Simulation summary

With PBEsol, we obtain for monoclinic Sc4ZrO [C2/c, #15] a mean atomic volume of 19.1 Å^3/atom.
Calculations on monoclinic CdHgZn2Te4 [Pm, #6] (ε_biax = +2.4% in the (001) plane) with PBEsol yield a mean atomic volume of 31.9 Å^3/atom.
With r2SCAN+D3(BJ), we obtain for CdSnO2 [Pmm2] (at 8 GPa) a mean atomic volume of 14.8 Å^3/atom.
With PBEsol, we obtain for cubic Mn2CoIn [F-43m, #216] (ε_biax = +2.4% in the (001) plane) (remark: doubtful) a mean atomic volume of 13.5 Å^3/atom.
Measurements on C6H6BIO2 (P-1) find a volume of 12.37 Å³/atom (193 K, diffraction). With r2SCAN+D3(BJ), we obtain for C6H6BIO2 [P-1] a mean atomic volume of 11.7 Å^3/atom.
As measured, ScCo2Sn (Fm-3m) has a volume of 14.81 Å³/atom (diffraction). With LDA, we obtain for L21 ScCo2Sn a mean atomic volume of 13.8 Å^3/atom.
Calculations on orthorhombic HfTa3Nb4 [Cmmm, #65] with PBEsol yield a mean atomic volume of 17.9 Å^3/atom.
Calculations on monoclinic BaAgN [C2/c, #15] with r2SCAN yield a mean atomic volume of 22.8 Å^3/atom.
In the lab, unstrained ZnS (8-layer polytype, P63mc) shows a volume of 19.71 Å³/atom (diffraction). Calculations on 6H-ZnS (ε_biax = -1% in the (10-10) plane) with vdW-DF yield a mean atomic volume of 21.4 Å^3/atom.
With BEEF-vdW, we obtain for cubic H8N2ClF [F-43m, #216] (under 2.5 GPa pressure) a mean atomic volume of 7.8 Å^3/atom.
With HSE06, we obtain for orthorhombic K2CdSiTe4 [Fmm2, #42] (ε_biax = +2.25% in the (010) plane) a mean atomic volume of 34.9 Å^3/atom.
With r2SCAN, we obtain for Ba2PbZr3O9 [C2] (+1.2% biaxial strain in the (100) plane) a mean atomic volume of 15.1 Å^3/atom.
Calculations on tetragonal CaCo2Sn2 [I4/mmm, #139] with r2SCAN yield a mean atomic volume of 19.7 Å^3/atom.
With r2SCAN+D3(BJ), we obtain for hexagonal V4ZnAlC2 [P-6m2, #187] (uniaxial [1-100] strain of +1%) a mean atomic volume of 11.7 Å^3/atom.
Calculations on cubic LiNbRuPb [F-43m, #216] with PBEsol yield a mean atomic volume of 16.0 Å^3/atom.
Calculations on monoclinic GeSnSTe [P21/m, #11] with PET-OMAD-S (machine-learned potential) yield a mean atomic volume of 24.8 Å^3/atom.
Experimentally, CdCO3 (R-3c) has a volume of 11.39 Å³/atom (diffraction). With PET-MAD-S 1.6 (machine-learned potential), we obtain for calcite-type CdCO3 a mean atomic volume of 11.5 Å^3/atom.
With MACE-MPA-0 (machine-learned potential), we obtain for orthorhombic AgSn [Cmcm, #63] a mean atomic volume of 22.7 Å^3/atom.
Calculations on hexagonal Zr6WSb2 [P-62m, #189] with OFR2 yield a mean atomic volume of 21.7 Å^3/atom.
With r2SCAN+SOC, we obtain for AuBi [P63/mmc] a mean atomic volume of 25.8 Å^3/atom.
With r2SCAN, we obtain for trigonal Sb2B2P3As [P3m1, #156] a mean atomic volume of 18.6 Å^3/atom.
With PBEsol, we obtain for tetragonal Ta8N [P42/mnm, #136] a mean atomic volume of 16.3 Å^3/atom.
Calculations on tetragonal Fe4IrGa5 [P4/mmm, #123] with SevenNet-l3i5 (machine-learned potential) yield a mean atomic volume of 12.7 Å^3/atom.
In the lab, unstrained YbMn2Ge2 (I4/mmm) shows a volume of 17.89 Å³/atom (diffraction). With PBEsol, we obtain for tetragonal YbMn2Ge2 [I4/mmm, #139] (ε_biax = +0.8% in the (001) plane) (remark: not the ground state) a mean atomic volume of 16.3 Å^3/atom.
Calculations on Co2NiAg [P21/m] with PET-OMat-S (machine-learned potential) yield a mean atomic volume of 12.6 Å^3/atom.
Calculations on SnHg2STe2 [P-3m1] with r2SCAN yield a mean atomic volume of 26.8 Å^3/atom.
With PBEsol, we obtain for rhombohedral Na2HgSnCl6 [R3, #146] a mean atomic volume of 26.2 Å^3/atom.
With PET-OMAD-S (machine-learned potential), we obtain for orthorhombic CdHgZn2S4 [Fmm2, #42] a mean atomic volume of 21.9 Å^3/atom.
Calculations on SbBN2 [P21/m] with rev-vdW-DF2 yield a mean atomic volume of 18.0 Å^3/atom.
With r2SCAN, we obtain for monoclinic FeCoPt4 [P21/m, #11] a mean atomic volume of 14.3 Å^3/atom.
With r2SCAN, we obtain for BaCu2Si [P63/mmc] a mean atomic volume of 21.2 Å^3/atom.
Calculations on TiTaRe3 [Fmm2] (at 10 GPa) with r2SCAN yield a mean atomic volume of 15.0 Å^3/atom.